Simulation summary

crystal  symmetry  case  functional  result  measured
IrMo2Pt5  Amm2, No. 38  (001) biaxial strain, ε = -2%  PBEsol+DMFT  largest long-lived d-shell local moment in the paramagnetic state 0.211 Bohr magnetons; highest instantaneous on-site magnetic moment of the d electrons 1.784 Bohr magnetons; quasiparticle mass enhancement 1/Z 1.070  -
Cd6S5Se  C222  -  PBEsol  formation enthalpy -0.63 eV per atom  -
AgTaW2  Fm-3m, No. 225  -  EAM (force field)  minimum optical phonon frequency ω_min at the Γ point (imaginary modes negative) 138.6 cm⁻¹  -
CoCs2I6Li  P-3m1, No. 164  -  PET-OMat-S (machine-learned potential)  polycrystalline shear modulus in the Voigt-Reuss-Hill approximation 3.67 GPa; Young's modulus (Voigt–Reuss–Hill average) 9.41 GPa; C11 19.58 GPa; C12 5.39 GPa; C13 -0.93 GPa; C33 19.31 GPa  -
Cu2AlGaO4  R-3m  -  MACE-MPA-0+D3(BJ) (machine-learned potential)  formation enthalpy -1.85 eV per atom  -
MnO6Sr2Ta  Fm-3m, No. 225  -  r2SCAN  power reflection coefficient at 589 nm 7.279 %; real part of the complex refractive index at 589 nm 1.738; k (589 nm) 0.034; real part of the complex refractive index at 193 nm 1.821; k (193 nm) 1.476  -
rubidium tetrafluoroaurate  P4/mmm, No. 123  at a pressure of 5 GPa  MS0  volume 17.8 Å3/atom  RbAuF4 (I4/mcm) at ambient pressure: volume = 18.86 Å³/atom (diffraction)
I12OsS2  C2/m, No. 12  -  rMS-RPBEl  largest single-site spin moment (m_max) 1.244 Bohr magnetons  -
calcium carbide  I4/mmm, No. 139  -  GLLB-SC  conduction-band effective mass 0.48 m_0  -
MoTa7  C2/m, No. 12  -  PBEsol  volume 17.3 Å3/atom  -
AlIr2Sc  Fm-3m, No. 225  lattice fixed to that of ScIr2Cd  PET-MAD-S 1.6 (machine-learned potential)  polycrystalline shear modulus in the Voigt-Reuss-Hill approximation 81.79 GPa; Young's modulus (Voigt–Reuss–Hill average) 204.9 GPa; C11 255.1 GPa; C12 79.59 GPa; C44 78.03 GPa; polycrystalline Poisson's ratio ν (Hill average) 0.253  -
CuPd2Sn4  R-3m, No. 166  biaxially strained by +3% in the (11-20) plane, cell otherwise fixed  WC  N(E) within ~0.2 eV of EF 0.406 states/eV per atom; strain energy per atom 22.95 meV per atom; average in-plane stress (tensile positive) 5.311 GPa  -
TaNi  Pm-3m  -  MS2  volume 14.0 Å3/atom  -
ordered Cd0.75Hg0.25Se  Amm2, No. 38  -  HSE06  ρ 6.079 g cm⁻³; mean NN distance 2.663 Å; a-axis length 4.356 Å; lattice constant b 8.702 Å; cell length c 12.30 Å; ⟨dNN⟩ (Se site, 4-fold coordination) 2.665 Å  -
Co3Ga2Zn2  R-3m, No. 166  -  r2SCAN  volume 12.7 Å3/atom  -
MnSe4Si  C2/m, No. 12  -  optPBE-vdW  formation enthalpy -0.39 eV per atom  -